Compound & Space group & Case & measured & Theory & Remark & Result \\
\hline
AgAuBr$_2$ & No. 156 & at 0.5 GPa & - & PBE+D3(BJ) & - & volume per atom 25.8 Å³/atom \\
tetragonal CaTiO$_3$ perovskite & - & - & volume 11.76 Å³/atom (298 K, diffraction) & PBEsol & - & volume per atom 11.1 Å³/atom \\
MnNi & No. 38 & +3% uniaxial strain along [010] & - & r2SCAN & doubtful: the average over energy may be far from the value at the Fermi level itself, and can even change the other way & electronic DOS in a window of about ±0.4 eV centered on the Fermi energy 0.788 states/eV per atom \\
AgAu3S2 & C2/m & - & - & PBE & - & volume per atom 23.2 Å³/atom \\
SnGe5Si2 & R3m & -1.5% biaxial strain in the (0001) plane & - & GFN1-xTB (tight binding) & - & volume per atom 24.2 Å³/atom \\
FePtPd$_2$ & No. 225 & at 4 GPa & - & PBEsol & - & electronic DOS in a window of about ±0.2 eV centered on the Fermi energy 0.834 states/eV per atom; ⟨v$_F$⟩ 3.002 10⁵ m/s; spin polarization near the Fermi level -19.11 %; maximum atom-resolved spin moment 3.186 μ_B \\
Nb$_6$SiAs & No. 200 & - & - & PBE & - & volume per atom 16.8 Å³/atom \\
Na$_2$Be$_3$S$_4$ & No. 187 & - & - & PBE & doubtful & hole eff. mass (directional harmonic avg.) 0.740 m₀; VRH shear modulus G 20.95 GPa; E$_{VRH}$ 53.36 GPa; elastic stiffness constant C$_{11}$ 125.5 GPa; elastic stiffness constant C$_{12}$ 37.90 GPa; elastic stiffness constant C$_{13}$ 11.84 GPa \\
CuAu-I-type Ga$_2$AsSb & - & - & - & MACE-MPA-0 (machine-learned potential) & - & frequency of the lowest Γ-point optical mode (negative values denote imaginary frequencies) 64.29 cm^-1 \\
Ti$_3$NbCo$_8$ & No. 115 & - & - & PET-OMat-S (machine-learned potential) & - & VRH shear modulus G 99.28 GPa; E$_{VRH}$ 252.4 GPa; elastic stiffness constant C$_{11}$ 325.1 GPa; elastic stiffness constant C$_{12}$ 96.08 GPa; elastic stiffness constant C$_{13}$ 129.8 GPa; elastic stiffness constant C$_{33}$ 292.4 GPa \\
Ti$_2$W$_3$ & No. 12 & - & - & r2SCAN & doubtful: it includes the strain energy of another functional's geometry & formation energy -0.03 eV per atom \\
Ag$_2$SeBr$_6$ & No. 225 & - & - & PBEsol & - & conduction-band effective mass 0.24 m₀ \\
Ag$_4$FeSbO$_6$ & No. 15 & - & - & PBE+U & - & magnetic moment 0.00 μB/atom \\
Ge2SbGaTe5 & P3m1 & - & - & r2SCAN+rVV10 & doubtful: it includes the strain energy of another functional's geometry & formation energy -0.10 eV per atom \\
Cd$_2$Mn$_2$SeTe$_3$ & No. 156 & +1.5% uniaxial strain along [1-100] & - & PET-OMat-S (machine-learned potential) & - & volume per atom 25.7 Å³/atom \\
Fe$_3$Cu$_2$Zn$_8$ & No. 121 & - & - & PBE & - & volume per atom 13.5 Å³/atom \\